Simulation summary

As measured, BaSiF6 (R-3m) has a formation enthalpy of -2894 kJ/mol, or -3.749 eV/atom (298 K).
Q: What does r2SCAN meta-GGA give for cubic BaSiF6 (space group F-43m)?
A: The energy of formation is -3.79 eV per atom.

Task: estimate the r2SCAN meta-GGA result for tetragonal Ni3Pd2Cu (space group P4/mmm).
Answer: energy of formation 0.01 eV per atom

Q: What does r²SCAN+rVV10 give for LiCdBi (space group F-43m)?
A: The energy of formation is -0.32 eV per atom.

Q: What does r2SCAN meta-GGA give for La8CoFe3Ti4Si4N12 (space group P-42m)?
A: The energy of formation is -1.35 eV per atom.

Task: estimate the r2SCAN meta-GGA result for triclinic PtAl4Ge5 (space group P-1).
Answer: energy of formation -0.30 eV per atom

Task: estimate the r²SCAN+U result for delta-AgV2O5.
Answer: energy of formation -2.02 eV per atom

Q: What does r2SCAN meta-GGA give for hexagonal SrFeSi (space group P-6m2)?
A: The energy of formation is -0.15 eV per atom.

Task: estimate the r2SCAN meta-GGA result for Y2Mn4GaGe3 (space group Amm2).
Answer: energy of formation -0.57 eV per atom

Task: estimate the r²SCAN+rVV10 result for orthorhombic MoCoPd3P5 (space group Pnma).
Answer: energy of formation -0.40 eV per atom

Q: What does r²SCAN+rVV10 give for Sn2SiTe6 (space group Cm)?
A: The energy of formation is -0.04 eV per atom.

Task: estimate the r2SCAN meta-GGA result for rhombohedral Co8Ge (space group R-3).
Answer: energy of formation 0.01 eV per atom

Task: estimate the r2SCAN meta-GGA result for orthorhombic YGa4N5 (space group Pca21).
Answer: energy of formation -0.87 eV per atom

Q: What does r²SCAN+rVV10 give for monoclinic Co2Au2Se5 (space group P21/m)?
A: The energy of formation is -0.22 eV per atom.

Task: estimate the r2SCAN meta-GGA result for orthorhombic Zr5O3 (space group Imm2).
Answer: energy of formation -2.19 eV per atom

Task: estimate the r²SCAN+rVV10 result for hexagonal Ni3RuSb3 (space group P6122).
Answer: energy of formation -0.17 eV per atom

Q: What does r2SCAN meta-GGA give for monoclinic Pd2HfO5 (space group Pm)?
A: The energy of formation is -1.68 eV per atom.

Q: What does r²SCAN+rVV10 give for rhombohedral Pt3P7 (space group R-3)?
A: The energy of formation is -0.35 eV per atom.

In experiments on HfTiO4 (orthorhombic alpha-PbO2 type, disordered, Pbcn), the formation enthalpy is -2034 kJ/mol (powder, 298 K, oxide-melt solution calorimetry with tabulated oxide enthalpies).
Task: estimate the r2SCAN meta-GGA result for tetragonal ordered Hf0.5Ti0.5O2 (space group I41/a).
Answer: energy of formation -3.54 eV per atom

Q: What does r2SCAN meta-GGA give for Nb8Si (space group Immm)?
A: The energy of formation is -0.21 eV per atom.

Task: estimate the r²SCAN+rVV10 result for monoclinic ScAl4Bi4 (space group Pm).
Answer: energy of formation -0.16 eV per atom

Q: What does r2SCAN meta-GGA give for orthorhombic Ba2Al2Se5 (space group Aea2)?
A: The energy of formation is -1.66 eV per atom.

Task: estimate the r²SCAN+rVV10 result for monoclinic Mg2Sc2Se5 (space group C2/m).
Answer: energy of formation -1.74 eV per atom

Q: What does r2SCAN meta-GGA give for Sr2NiO4 (space group Fd-3m)?
A: The energy of formation is -1.79 eV per atom.

Q: What does r2SCAN meta-GGA give for Y5Si2 (space group C2/m)?
A: The energy of formation is -0.32 eV per atom.

Q: What does r2SCAN meta-GGA give for monoclinic Y4Ge (space group P21/c) (no spin)?
A: The energy of formation is -0.41 eV per atom.

Q: What does r2SCAN meta-GGA give for orthorhombic InB (space group Immm)?
A: The energy of formation is 0.34 eV per atom.

Measurements on Zn2SiO4 (R-3) find a formation enthalpy of -1636.7 kJ/mol (298 K).
Q: What does DFT (PBEsol) give for Zn2SiO4 (space group I-42d)?
A: The energy of formation is -2.07 eV per atom.

Task: estimate the r2SCAN meta-GGA result for rhombohedral HfSnN2 (space group R3m).
Answer: energy of formation -0.80 eV per atom

Task: estimate the r2SCAN meta-GGA result for monoclinic Mg3InN3 (space group P2/m).
Answer: energy of formation -0.61 eV per atom

Task: estimate the r2SCAN meta-GGA result for orthorhombic NaAgSiF6 (space group Pna21).
Answer: energy of formation -2.90 eV per atom

Q: What does r2SCAN meta-GGA give for trigonal Ca3CSe (space group P3m1)?
A: The energy of formation is -0.92 eV per atom.

Task: estimate the r2SCAN meta-GGA result for rhombohedral Ce3EuErN5 (space group R3m).
Answer: energy of formation -1.69 eV per atom